DFT results

Fe2TiGa (Fm-3m)
functional: r²SCAN
V/N: 13.2 Å^3/atom
measured: volume = 12.54 Å³/atom (diffraction)

Co2NiGa3 (P-3m1)
functional: r²SCAN
magnetic energy difference ΔE = E_other − E_FM (lowest-energy other order): 28 meV per magnetic atom

(001)-oriented orthorhombic calcium copper silicide Ca2CuSi surface (Amm2, no. 38)
functional: r²SCAN
surface formation energy: 0.57 J/m^2

triclinic copper magnesium aluminum telluride Cu9Mg7Al9Te25 (P1, no. 1), hydrogen interstitial
functional: r²SCAN
H binding energy (one added atom): -1.14 eV
V(host + one H atom) − V(host): 3.2 Å^3
change in total magnetization of the cell upon insertion of one H atom: 0.00 μ_B

(111)-oriented orthorhombic Rh-In compound RhIn2 surface (Fddd, no. 70)
functional: r²SCAN
surface formation energy: 0.92 J/m^2

InAlF4 (C2/c)
functional: r²SCAN+rVV10
mass per unit volume: 4.61 g/cm^3
energy above the convex hull of competing phases: 22 meV/atom
cohesive energy E_c: 4.87 eV atom⁻¹

(111)-oriented AuCu3-type ThSn3 surface (Pm-3m, no. 221)
functional: GGA-PBE
E_vac − E_F: 3.84 eV

SrMnO4(NO3) (R3m)
functional: r²SCAN+rVV10
V/N: 16.5 Å^3/atom